Within DFT (r2SCAN), monoclinic C2 Nb1 Ta1 in C2/m is found to have a lattice parameter a of 10.49 Å, a b lattice parameter of 3.163 Å, a unit cell dimension c of 5.485 Å, a mass density of 11.04 g cm⁻³, an average nearest-neighbour interatomic distance of 2.229 Å and a conventional-cell β of 100.0 degrees.
Within DFT-PBEsol, In substituting for Cd (next to 6 Se) in Cd4Se3S in Pm-3m (25% In) is found to have an average DOS within approximately ±0.4 eV of the Fermi level of 0.132 states/eV per atom.
Within r2SCAN+SOC, the (100) surface of W3GeSi5 in Fmm2 (4.6 Å film) is found to have an average DOS within approximately ±0.2 eV of the Fermi level of 0.663 states/eV per atom.
Within r2SCAN+rVV10, the (10-10) surface of HfCr2 in P63/mmc (13.0 Å film) is found to have an average DOS within approximately ±0.2 eV of the Fermi level of 0.895 states/eV per atom.
A C_P center (site 1 of 3) in trigonal Al2 As1 P1 in P3m1 (substitution level 1/12) was studied in DFT-PBEsol, where its lattice parameter a equals 3.898 Å, its unit cell dimension c equals 19.27 Å, its mean dopant-site bond length (CN = 4) equals 2.024 Å and its ΔV/V (per-atom volumes) equals -2.254 %.
Within PET-OMAD-S (machine-learned potential), Ta substituting for W in NbWSSe3 in P3m1 (1 in 4) (remark: doubtful: it includes the strain energy of another functional's geometry) is found to have a substitutional energy of -0.76 eV.
Se substituting for Br in a sheet of Sc2F3Br3 (1 in 12) was studied in WC (remark: doubtful), where its E_vac − E_CBM equals 5.29 eV.
cubic Al4 As3 P1 in P4̄3m was studied in DFT-PBE, where its Vickers hardness predicted by an empirical model equals 6.279 GPa, its polycrystalline longitudinal sound velocity equals 6.186 km s⁻¹, its vt (polycrystal) equals 3.546 km s⁻¹ and its Debye characteristic temperature from elastic data equals 413.4 K.
V substituting for Ta in TaCuS2 in P63mc (1 in 8) was studied in DFT-PBE, where its substitutional energy equals 0.35 eV.
A Ga_Si center (site 3 of 3) in monoclinic Ge4 Si3 Sn1 in C2 (substitution level 1/12) was studied in DFT-PBEsol, where its substitutional energy equals 0.04 eV.
A neutral N vacancy in Al2NP in R-3m (28-atom cell, from the pure elements) was studied in DFT-PBEsol, where its ΔEf equals 3.73 eV.
A V_Si× center in orthorhombic Co2 Ni1 Ru1 Si8 in Fmmm (24-atom host supercell) was studied in DFT-PBE, where its average DOS within approximately ±0.4 eV of the Fermi level equals 0.390 states/eV per atom.
the monoclinic Mg1 O3 Ti1(0 0 1) surface in C2/m (11.8 Å thick layer) was studied in DFT (LDA), where its E_vac − E_CBM equals 6.10 eV.
Within HSE06@PBE, cubic O1 Zn1 in F4̄3m is found to have a calculated minimum direct band gap of 2.452 eV. In the lab, it shows a band gap of 3.27 eV (zinc blende).
A S_N center (site 2 of 4) in alpha-Si₃N₄ in P31c (substitution level 1/16) was studied in PBE+D3 (remark: doubtful: it includes the strain energy of another functional's geometry), where its substitutional energy equals 5.91 eV.
Within DFT-PBEsol, rhombohedral Al1 O3 Y1 in R32 is found to have a lattice parameter a of 5.335 Å and a unit cell dimension c of 13.77 Å.
monoclinic As2 Ga3 In1 P2 in Pm was studied in DFT-PBE (remark: doubtful: it includes the strain energy of another functional's geometry), where its ΔH_mix relative to In₂PAs (Pmn21) and Ga₂PAs (Pmn21) equals 12.15 meV/atom.
Within DFT-PBE, the rock-salt AgCl(0 0 1) surface (11.2 Å thick layer) is found to have a surface energy of 0.12 J/m^2.
A S_W× center (next to 6 Se) in orthorhombic S1 Se3 W2 in Pmn2₁ (relative to the pure elements, supercell of 24 atoms) was studied in PBE+D3(BJ), where its ΔEf equals 4.57 eV.
Within DFT-PBEsol, a Hᵢ× center in C14 TaCr₂ (in the tantalum-rich limit, using a cell of 36 atoms) is found to have a ΔEf of 0.08 eV.
Within DFT-PBE, the (110) surface of theta-Al2O3 in C2/m (5.7 Å film) is found to have a VBM depth below vacuum of 7.15 eV.
Within DFT (LDA), the wurtzite AlP(101̄0) surface (10.0 Å thick layer) is found to have an E_vac − E_CBM of 3.96 eV.
A V_Cs× center in rhombohedral Ca1 Cs1 H3 in R3̄m (biaxial ε∥ = -1%, (111) plane in the ordered lattice's basis, cell size 45 atoms) was studied in DFT (LDA) (remark: doubtful), where its total spin magnetic moment of the cell equals 0.271 Bohr magnetons and its largest local magnetic moment (spin contribution) equals 0.008 Bohr magnetons.
A neutral P vacancy in BaZn2P2 in I4/mmm (25-atom cell) was studied in DFT-PBEsol, where its mean outward displacement of first-shell atoms from the defect site equals -0.123 Å and its displacement d_max of the most displaced host atom equals 0.126 Å.
the monoclinic O3 S1 Sc4 Se2(1 0 0) surface in C2 (17.5 Å thick layer) was studied in DFT-PBE (remark: doubtful: the cells may differ in a second way, such as a distortion that only some of them made, so their differences needn't come from the stated change), where its average nearest-neighbour interatomic distance equals 2.190 Å, its height difference between the highest and lowest nuclei in the film equals 18.15 Å and its shortest nearest-neighbor distance equals 1.944 Å.
Cd substituting for Li in Li2PbTa2O7 in I4/mmm (1 in 4) was studied in PET-OMat-S (machine-learned potential), where its substitutional energy equals 3.51 eV.
Cl substituting for S in 2H-MoS2 in P63/mmc (under +3.6% of biaxial strain in the (0001) plane, 1 in 16) was studied in PET-OMat-S+D3(BJ) (machine-learned potential), where its substitutional energy equals 0.41 eV.
the o-HfO₂(1 0 0) surface in Pca2₁ (7.9 Å thick layer) was studied in HSE06@PBE, where its calculated minimum direct band gap equals 5.864 eV. Measurements on bulk HfO2 (monoclinic, P21/c) find a smallest direct gap of 5.61 eV (powder, 300 K, diffuse reflectance).
monoclinic Al2 As5 Ga5 P2 in Cm was studied in DFT-PBE, where its lattice parameter a equals 6.950 Å, its b lattice parameter equals 4.012 Å and its unit cell dimension c equals 23.05 Å.
the Pd(0 0 1) surface (3.9 Å thick layer) was studied in DFT-PBEsol, where its workfunction equals 5.24 eV. Experiment gives Pd (Fm-3m) a work function of 5 eV (polycrystal, preferred literature value).
Within DFT (r2SCAN), a neutral Co-on-Ta antisite in CoTa2O6 in P42/mnm (36-atom cell, from the pure elements) is found to have a ΔEf of 8.58 eV.
A 2D slab of gamma-GaSe (4-layer-thick film) was studied in PBE+D3(BJ) (remark: doubtful), where its VBM depth below vacuum equals 5.24 eV. In experiments on GaSe (P-6m2), the ionisation energy is 5.4 eV (ultraviolet photoemission in ultrahigh vacuum).